First-principles data

DFT-PBEsol gives BaHg2Sb2 in I4/mmm a net magnetization of 0.00 μB per atom.

the Bethe-Salpeter equation (on r2SCAN's bands) gives sodium tungstate (Na2WO4) in C2/c, No. 15 (gap: G0W0) a lowest singlet exciton binding energy from the Bethe–Salpeter equation of 1.998 eV, an energy of the first bright exciton relative to the lowest singlet exciton of 371 meV, an E(first non-dark singlet) − E(S1) of 46 meV, a total oscillator strength per unit volume of the lowest-energy bright exciton of 0.29 per nm³, an oscillator strength of the first bright exciton along its strongest polarization direction of 0.9 per nm³ and an energy of the lowest singlet exciton relative to the lowest triplet of 571.5 meV.

DFT (r2SCAN) gives NaHoTiO4 in P-421m (remark: 4f moments left out) a net magnetization of 0.00 μB per atom.

r2SCAN+rVV10, from the optical spectrum predicts that thorium monotelluride (ThTe) in Pm-3m, No. 221 (wavelength: 633, thickness: 10) has a free-carrier plasma frequency ωp of 4.38 eV.

hybrid DFT (HSE06) gives chromium sulfide bromide (CrSBr) in P42/mmc, No. 131 a calculated bandgap energy of 1.39 eV. Experimentally, CrSBr (Pmmn) has an optical gap of 1.34 eV (295 K, exciton resonance from polarised reflectance).

DFT (r2SCAN) predicts that BeCoNb4 in F-43m, No. 216 has a calculated bandgap energy of 0.00 eV.

r2SCAN+rVV10 gives BaBr2F in Cmce, No. 64 a ΔEf of -2.58 eV per atom.

r2SCAN, of the electrons alone gives Ba2TeI2 in R-3m a Δn of 0.102 and an optical index n of 1.981.

Boltzmann equation in PET-MAD, on a structure that the potential relaxed and DFT didn't predicts that Li3WO3N in R3m (temperature: 300) has a directionally averaged lattice contribution to the thermal conductivity at 300 K (MLFF + BTE) of 11.79 W m⁻¹ K⁻¹, a MLIP-BTE lattice thermal conductivity κL in the best-conducting direction at 300 K of 12.66 W m⁻¹ K⁻¹, a min. principal κL (300 K, BTE, MLIP) of 11.35 W m⁻¹ K⁻¹, a κph anisotropy ratio (max/min, 300 K, MLFF + BTE) of 1.12, an average isotopically pure lattice thermal conductivity at 300 K (BTE, machine-learning potential) of 12.02 W m⁻¹ K⁻¹ and a mean frequency-normalised phonon linewidth at 300 K from MLIP-based Boltzmann transport of 1.5 %.

r2SCAN+rVV10 gives ordered GeTe0.5Se0.5 in P21/m, No. 11 a volume of 26.3 A^3/atom.

DFT (r2SCAN) predicts that AuSb9 in R3m, No. 160 has a ΔEf of 0.04 eV per atom.

DFT (r2SCAN) gives Ca2Ge3Te5 in Cm, No. 8 a ΔEf of -0.74 eV per atom.

r2SCAN+D4 gives ILuSe in Pmmn, No. 59 a volume of 34.2 A^3/atom.

DFT (r2SCAN) gives Cr3S2ScSe4 in P-1, No. 2 a D_calc of 4.71 g/cm3, an energy relative to competing phases of 23 meV per atom and an atomisation energy per atom of 4.22 eV per atom.

r2SCAN+rVV10 gives ordered HgI1.5Br0.5 in Cm, No. 8 a volume of 37.4 A^3/atom.

r2SCAN, for the best-conducting or the mean polarisation predicts that HgInMg in P4mm, No. 99 has a lowest plasmon excitation energy (polarization-averaged or polarized along the best-conducting direction) of 10.24 eV.

isotropic Eliashberg theory in PBEsol gives CoLiNbSe4 in R3m, No. 160 an isotropic Eliashberg Tc of 6.9 K.

r2SCAN, Reuss's bound at 300 K predicts that K4Au2O in I4/mmm has a Reuss bulk modulus KR at 300 K (r2SCAN) of 14 GPa.

r2SCAN+rVV10 gives Cl2Cr2Se in P-3m1, No. 164 a ΔEf of -1.14 eV per atom.

G₀W₀@r2SCAN predicts that LiPSr in P4/nmm, No. 129 (gap: G0W0, wavelength: 589, thickness: 100) has a calculated G₀W₀ quasiparticle gap to which the spectrum is aligned of 1.94 eV.

r2SCAN+rVV10 predicts that CI5Y4 in C2/m, No. 12 has a D_calc of 5.48 g/cm3, an energy relative to competing phases of -13 meV per atom, an atomisation energy per atom of 4.56 eV per atom and a D(EF) of 0.44 per eV per atom.

r2SCAN, of the electrons alone, at long wavelengths gives S4Tl4Zr in P-1, No. 2 a Δn of 0.053 and an optical index n of 3.027.

hybrid DFT (HSE06) gives Ba2PtTe in Fm-3m, No. 225 a calculated bandgap energy of 1.49 eV.

isotropic Eliashberg theory in PBEsol gives LaPb2 in Cmmm an isotropic Eliashberg Tc of 0.4 K.

DFT-PBE gives Be12Ru in I4/mmm, No. 139 a D_calc of 3.25 g/cm3, an energy relative to competing phases of -1 meV per atom, an atomisation energy per atom of 4.10 eV per atom and a D(EF) of 0.21 per eV per atom.

r2SCAN+rVV10 predicts that GaPtSc in Pnma, No. 62 has a ΔEf of -1.15 eV per atom.

DFT (r2SCAN) gives F23Hg6Na3Sn4 in P1, No. 1 a volume of 18.0 A^3/atom.

DFT (r2SCAN) predicts that CNTaTi in R3m, No. 160 has a D_calc of 10.22 g/cm3, an atomisation energy per atom of 7.51 eV per atom and a D(EF) of 0.377 per eV per atom.

DD-r2SCANH with spin-orbit coupling gives AgBi(CO3)2 in R-3 a calculated bandgap energy of 4.80 eV.

DFT (r2SCAN) predicts that IrSnTh in P-62m, No. 189 has a room-temperature resistivity of 44.8 micro-ohm cm.

DFT (r2SCAN) gives AlBBeTi2 in Pmma, No. 51 a ΔEf of -0.52 eV per atom.

a learned potential, on a structure that the potential relaxed and DFT didn't gives BeCuLiP2 in I-4m2, No. 119 a V_MLIP (MLIP-relaxed geometry, not DFT-relaxed) of 13.67 A^3/atom, a formation energy from a machine-learning potential on its own relaxed structure without DFT relaxation of -0.322 eV per atom and a ML-potential decomposition energy (negative if stable, structure relaxed by the potential and not by DFT) of 148 meV per atom.